Simulation summary

| formula | space group | system | theory | mean atomic volume [Å³/atom] | experimental value |
|---|---|---|---|---|---|
| tetragonal Ta2Nb5 | I4/mmm, no. 139 | - | r2SCAN+D3(BJ)-ATM | 18 | - |
| L12 MnNi3 | - | - | TM | 11 | volume 11.60 Å³/atom (diffraction) |
| RuPd5 | P-62m | - | SevenNet-0 (machine-learned potential) | 15 | - |
| tetragonal Ga2Al3As5 | I-4m2, no. 119 | - | OFR2 | 23 | - |
| rhombohedral GaAlN2 | R-3m, no. 166 | at p = 8 GPa | r2SCAN-L | 9 | - |
| rhombohedral AcRhH6 | R-3m, no. 166 | - | PBEsol+SOC | 10 | - |
| tetragonal LaAgGa6 | P4/mmm, no. 123 | - | SOGGA11 | 21 | - |
| trigonal MgCd3Se3Te | P3m1, no. 156 | - | DFT-HSE06 | 30 | - |
| trigonal GeHf2C3 | P3m1, no. 156 | - | DFT-PBEsol | 14 | - |
| tetragonal Zr8AgAuGa2 | P422, no. 89 | - | DFT-HSE06 | 21 | - |
| monoclinic Cd4SeTe3 | Pm, no. 6 | - | DFT-PBEsol | 33 | - |
| cubic Ru7Cu | Fm-3m, no. 225 | - | OFR2 | 13 | - |
| cubic AuIn2 | Fm-3m, no. 225 | -0.75% [110] uniaxial strain | CHGNet 0.3.0 (machine-learned potential) | 25 | unstrained AuIn2 (Fm-3m): volume 22.91 Å³/atom (diffraction) |
| tetragonal ScPdCuGe2 | I-4m2, no. 119 | (001)-plane biaxial strain: -2.4% | DFT-HSE06 | 16 | - |
| LaGa6Zn | P4/mmm | - | optB88-vdW | 21 | - |
| trigonal VSSe | P3m1, no. 156 | - | rVV10 | 19 | - |